K3In2As3 (Cmce): calculated and measured properties

### Volume
| source | value | notes |
|---|---|---|
| expt. | 31.15 Å³/atom | diffraction |
| r²SCAN+rVV10 | 30.83 Å³/atom | calculated |